Calculated properties

When NiAl3 (space group Pmmm) (ε_biax = +1.6% in the (001) plane, all other strains zero) is calculated with EAM (force field) (remark: without LO-TO splitting), the top optical phonon is 362 cm-1.

When Li2CsICl2 (space group I-42m) is calculated with DFT-HSE06, the volume is 29.9 Å³/atom.

When KOsOCl4 (space group C2/m) (+1.6% strain applied along the [010] axis) is calculated with DFT (LDA), the net moment is 0.00 μB/atom.

When Cd2SeTe (space group P3m1) (+3% shear deformation between [0001] and [11-20]) is calculated with MACE-MPA-0+D3(BJ) (machine-learned potential), the energy relative to the unstrained cell is 0.885 meV/atom and the shear stress is 0.292 GPa.

When Sn3NO4F3 (space group R3) is calculated with SevenNet-l3i5 (machine-learned potential), the lowest optical phonon at the zone centre (negative if imaginary) is 51.13 cm⁻¹.

When TlLuTe2 (space group P63/mmc) is calculated with r²SCAN+SOC, the volume is 33.6 Å³/atom.

We ran MS2 on MgCd4S4Te (space group I-4m2) (remark: doubtful: it includes the strain energy of another functional's geometry) and found that its energy of formation is -0.74 eV/atom.

When BeZnSe2 (space group Cm) is calculated with DFT-PBEsol, the volume is 19.5 Å³/atom.

When CuCr5Se8 (space group F-43m) ((001) plane strained biaxially by -1.2%) is calculated with DFT-r2SCAN, the density is 5.546 g/cm³, the mean distance to the nearest neighbour is 2.442 Å, the shortest distance from Cr to its first shell of neighbours is 2.431 Å, the longest distance from Cr to its first shell of neighbours is 2.555 Å and the strain normal to the (001) plane is 1.654 %.

When α-Ga4GeO8 (ε = +3% along [010], all other strain components zero) is calculated with DFT-r2SCAN, the energy relative to the unstrained cell is 10.90 meV/atom and the uniaxial stress, positive in tension is 10.79 GPa.

When cubic TiO2 (space group Fm-3m) is calculated with MS1, the volume is 9.3 Å³/atom. As measured, TiO2 (P42/mnm) has a volume of 10.38 Å³/atom (diffraction).

When C5H8N4O4 (space group Cc) (external pressure of 2 GPa) is calculated with r²SCAN+D3(BJ) (remark: doubtful: two programs disagree under rVV10), the lattice constant a is 15.75 Å. As measured, C5H8N4O4 (Cc) has a = 16.047, b = 5.028, c = 10.388 Å (single crystal, 100 K, single-crystal X-ray diffraction, on the paper's own axes).

We ran HSEsol on CsSrBi (space group P4/nmm) (at 1 GPa) and found that its theoretical smallest direct gap is 1.437 eV and its median energy of the optical transitions is 3.620 eV.

We ran v2-sregTM on Ta2ReS4Se2 (space group P3m1) and found that its density of states within about 0.2 eV of the Fermi level is 0.723 states/eV per atom, its spin polarisation near the Fermi level is 11.92 % and its largest spin moment on one atom is 0.523 μB.

When SiSn (space group I-4) is calculated with M05-2X, the theoretical band gap is 2.63 eV.

We ran r²SCAN+D3(BJ) on GeTeS4 (space group P2/m) and found that its energy of formation is -0.12 eV/atom.

We ran DFT-PBEsol on Nb3W2Mo3 (space group Immm) ((001) plane strained biaxially by -2%) and found that its volume is 15.8 Å³/atom.

We ran PET-OMat-S (machine-learned potential) on Mn2SbBi (space group R-3m) (in the unit cell of Sc2SbBi) and found that its bulk modulus is 29 GPa.

When MgBePbGeAs4 (space group C2) is calculated with evGW0@r²SCAN (remark: doubtful), the theoretical band gap is 0.46 eV.

We ran DFT-HSE06 on MoZn12 (space group Im-3) (remark: doubtful: it includes the strain energy of another functional's geometry) and found that its energy of formation is 0.12 eV/atom.

We ran MACE-MPA-0 (machine-learned potential) on CoNi3Se4 (space group P-43m) ((110) plane strained biaxially by -1.5%) and found that its energy relative to the unstrained cell is 1.978 meV/atom and its mean in-plane stress, positive in tension is -1.172 GPa.

When Ge4Se3Te (space group Pm) is calculated with DFT (LDA) (remark: doubtful: it includes the strain energy of another functional's geometry), the energy of formation is -0.14 eV/atom.

When VSnO2 (space group R-3m) is calculated with DFT-r2SCAN, the density is 6.167 g/cm³, the mean distance to the nearest neighbour is 2.110 Å, the lattice constant a is 3.071 Å, the lattice constant c is 19.94 Å and the mean distance from the Sn site to its 2 nearest neighbours is 2.307 Å.

When RbNiF6 (space group R-3m) is calculated with DFT (LDA), the net moment is 0.12 μB/atom.

When Co4Cu3 (space group I4/mmm) is calculated with MACE-MPA-0 (machine-learned potential), the shear modulus (Hill average) is 72.72 GPa, the Young's modulus (Hill average) is 188.1 GPa, the elastic constant C11 is 271.6 GPa, the elastic constant C12 is 70.76 GPa, the elastic constant C13 is 121.2 GPa and the elastic constant C33 is 197.8 GPa.

We ran Stillinger-Weber (force field) on Zn6Hg2S6TeSe (space group Imm2) ((001) plane strained biaxially by -1.6%) and found that its volume is 22.3 Å³/atom.

When MgAl2Se4 (space group Ima2) (Ima2-ordered) is calculated with DFT-r2SCAN, the volume is 25.1 Å³/atom.

When Zr2WSi2 (space group P4/mbm) ((001) plane strained biaxially by +1.6%) is calculated with DFT-PBEsol, the volume is 17.0 Å³/atom.

We ran MACE-MPA-0 (machine-learned potential) on Sr2LuNbO6 (space group C2/m) and found that its bulk modulus is 137 GPa.

We ran PBEsol+DMFT on HfZr2TiO8 (space group C222) ((010) plane strained biaxially by -3%) and found that its largest lasting moment of a d shell in the paramagnet is 0.000 μB and its largest instantaneous moment of a d shell is 1.159 μB.

We ran PET-OMAD-S (machine-learned potential) on BaAuZn (space group Cmcm) and found that its bulk modulus is 44 GPa.

We ran DFT-r2SCAN on HfGeSi2O8 (space group P3) ((0001) plane strained biaxially by +0.8%) and found that its strain normal to the (0001) plane is -0.225 %.